At the PET-OMAD-S (machine-learned potential) level, AgAuSn [I4/mmm] shows an average volume per atom of 20 Å3/atom. According to DFT-LDA, hexagonal close-packed calcium (hcp (A3) input geometry) has a product of resistivity and electron mean free path in the ab plane of 31.69 10⁻¹⁶ Ω m², a bulk resistivity × MFP, c direction of 13.96 10⁻¹⁶ Ω m² and an energy relative to fcc of 9.12 meV per atom. At the DFT-LDA level, InRh [Pm$\bar{3}$m] (same cell size and shape as YRh) shows an electronic DOS in a window of about ±0.2 eV centered on the Fermi energy of 0.674 states/eV per atom, an average Fermi velocity of 3.693 10⁵ m/s, an isotropically averaged Drude plasma energy of 4.497 eV and a ⟨ρλ⟩ (orientational average) of 12.51 10⁻¹⁶ Ω m². At the DFT (PBEsol) level, ordered In$_{0.5}$Ga$_{0.5}$N [R$\bar{3}$m] (remark: doubtful) shows a hole effective mass (harmonic mean over directions) of 0.598 m₀. Experiment gives MgGeO3 (phase not stated) a formation enthalpy of -1208.3 kJ/mol (298 K). At the DFT-LDA level, magnesium metagermanate ilmenite shows an enthalpy of formation of -2.5 eV atom⁻¹. According to r2SCAN meta-GGA, platinum [Fm$\bar{3}$m] has an electronic DOS in a window of about ±0.2 eV centered on the Fermi energy of 1.753 states/eV per atom and an average Fermi velocity of 4.270 10⁵ m/s. Experiment gives Rh (Fm-3m) a volume of 13.75 Å³/atom (diffraction). At the BLYP level, fcc rhodium shows an average volume per atom of 15 Å3/atom. Measurements on Ag (Fm-3m) at ambient pressure find a band gap of 0 eV (a metal, no gap). At the WC level, 3C-silver (pressurized to 3 GPa) shows a calculated band gap of 0.0 eV. According to PET-OMAD-S (machine-learned potential), antiperovskite Sc$_3$BPb has an aggregate compressional wave velocity V$_P$ of 5.383 km/s, a transverse elastic wave velocity in the polycrystal of 3.402 km/s and a θ$_D$ from elastic constants of 411.7 K. According to DFT (PBEsol), MgAuSn [P6$_3$mc] has an enthalpy of formation of -0.4 eV atom⁻¹. In the lab, unstrained WC (WC type, P-6m2) shows a resistivity of 19.2 μΩ cm. At the r2SCAN meta-GGA level, hexagonal tungsten carbide [P$\bar{6}$m2] (ε$_{biax}$ = +1% in the (0001) plane) shows a resistivity ρ at 300 K of 14 μΩ cm. In the lab, unstrained Ni3Si (Pm-3m) shows a resistivity of 93 μΩ cm (293 K) and a resistivity of 80 μΩ cm (295 K, lower end of the range 80–90 quoted in a review's table). According to DFT (PBEsol), beta1-trinickel silicide (+1.6% strain along the [111] axis, no transverse cell relaxation) (remark: doubtful) has an e-ph resistivity at room temperature (I ∥ ab) of 38.89 μΩ cm, a phonon-induced electrical resistivity in the c direction at room temperature of 40.26 μΩ cm, an electron-phonon interaction constant lambda of 0.114 and an electron mean free path (EMFP) at room temperature of 10.44 nm. At the GW (G0W0 from PBE) level, antifluorite rubidium sulfide (pressurized to 6 GPa) shows a calculated band gap of 4.0 eV. At the r2SCAN meta-GGA level, yttrium nickel borocarbide [I4/mmm] shows an average volume per atom of 11 Å3/atom. According to DFT (PBEsol), RbH [Fm-3m] (on the lattice of KH) has an average distance from each atom to its closest neighbor of 2.802 Å and a ⟨d$_{NN}$⟩ (Rb site, 6-fold coordination) of 2.802 Å. According to DFT (PBEsol), SrMg$_2$As$_2$ [P$\bar{3}$m1] has a long-wavelength refractive index n$_∞$ averaged over polarisation directions of 2.988. According to DFT (PBEsol), Sn$_3$STe$_2$ [P$\bar{3}$m1] has an enthalpy of formation of -0.3 eV atom⁻¹. According to r2SCAN+SOC, MoC$_2$ [P6/mmm] (same cell size and shape as MoB$_2$) has an electronic DOS in a window of about ±0.2 eV centered on the Fermi energy of 0.672 states/eV per atom and an average Fermi velocity of 5.982 10⁵ m/s. According to LDA (VWN), lithium zinc antimonide [P4/nmm] has an electronic DOS in a window of about ±0.2 eV centered on the Fermi energy of 0.081 states/eV per atom. According to PET-OMAD-S (machine-learned potential), Pb2ZnSTe2 [P-3m1] has a lowest ω$_{opt}$(Γ) (< 0 if imaginary) of 35.66 1/cm. At the DFT (PBE) level, WV$_2$ [Fd$\bar{3}$m] (remark: without LO-TO splitting) shows a top zone-centre optical mode of 456 1/cm. According to PET-OMAD-S (machine-learned potential), Mo$_3$Ag [P4/mmm] (remark: without LO-TO splitting) has a top zone-centre optical mode of 263 1/cm. According to r2SCAN+D3(BJ)-ATM+SOC, ζ′-Au$_5$Sn has an electronic DOS in a window of about ±0.2 eV centered on the Fermi energy of 0.261 states/eV per atom. According to PET-OMat-S+D3(BJ) (machine-learned potential), ordered Ge$_{0.75}$Si$_{0.25}$ [P3m1] (ε$_{biax}$ = -4.5% in the (0001) plane) has an average volume per atom of 21 Å3/atom.